First-principles data

formula; space group; system; functional; remark; result; expt.
δ′-Ti2N; I41/amd; -; PBE; -; electronic density of states near the Fermi level (within about 0.2 eV) 0.413 states/eV per atom; -
Al2NP; P3m1; -; r2SCAN; -; "Voigt–Reuss–Hill shear modulus 67.88 GPa; polycrystalline Young's modulus (Hill) 171.8 GPa; elastic modulus C11 209.4 GPa; elastic modulus C12 74.77 GPa; elastic modulus C13 64.84 GPa; elastic modulus C33 276.2 GPa"; -
BC2N; P2221; -; PBEsol; -; "lattice parameter a 3.583 Å; unit-cell parameter b 3.633 Å; c-axis lattice parameter 3.588 Å; density ρ 3.473 g/cm3; average nearest-neighbor distance 1.548 Å"; -
InGa2Al2Sb5; Cm; -; RPBE; -; mh* (harmonic average over directions) 0.065 m₀; -
VWN2; Imm2; [001] axis strained uniaxially by +0.8%; PBEsol; -; "electronic density of states near the Fermi level (within about 0.2 eV) 0.524 states/eV per atom; mean Fermi speed 3.862 10⁵ m/s"; -
HfAu2; I4/mmm; -; PBE; -; "electronic density of states near the Fermi level (within about 0.2 eV) 0.476 states/eV per atom; mean Fermi speed 2.938 10⁵ m/s"; -
zinc blende HgTe; -; -; r2SCAN; without LO-TO splitting; highest phonon wavenumber at q = 0 (without LO–TO splitting) 101 cm⁻¹; HgTe (zinc blende, F-43m): highest zone-centre phonon = 116 cm⁻¹ (film, 1.5 K, resonant Raman scattering)
Ge3Si; R3m; -; PBE; -; lowest ω_opt(Γ) (< 0 if imaginary) 68.72 cm⁻¹; -
Hg2Zn2S3Se; Pm; -; PET-OMAD-S+D3(BJ) (machine-learned potential); without LO-TO splitting; highest phonon wavenumber at q = 0 (without LO–TO splitting) 331 cm⁻¹; -
Se; Pm-3m; started as R-3m; LDA; -; incompressibility 87 GPa; Se (phase not stated): bulk modulus = 9.1 GPa (298 K, isothermal)
1T-HfSe2; P-3m1; -; r2SCAN+rVV10; -; lowest ω_opt(Γ) (< 0 if imaginary) 104.1 cm⁻¹; -
SrHfTa2O8; Cm; -0.75% isotropic strain within the (001) plane; PBEsol; -; "mh* (harmonic average over directions) 2.198 m₀; energy relative to the unstrained structure 1.258 meV/atom; average in-plane normal stress (+ tensile, − compressive) -1.624 GPa"; -
TaWC2; R-3m; -3% biaxial strain in the (10-10) plane; PBE; -; volume per atom 10.5 Å³/atom; -
LuPtSn2; P4/mmm; -; PBE; -; volume per atom 22.0 Å³/atom; -
Ba2TiSnO6; P4/mmm; -; PBEsol; doubtful; mh* (harmonic average over directions) 1.095 m₀; -
CoPt2Ni2; Imm2; -; LDA; -; "electronic density of states near the Fermi level (within about 0.2 eV) 1.376 states/eV per atom; spin polarisation of the electronic states near the Fermi level -54.95 %; largest local spin magnetic moment μ_spin 1.790 Bohr magnetons"; -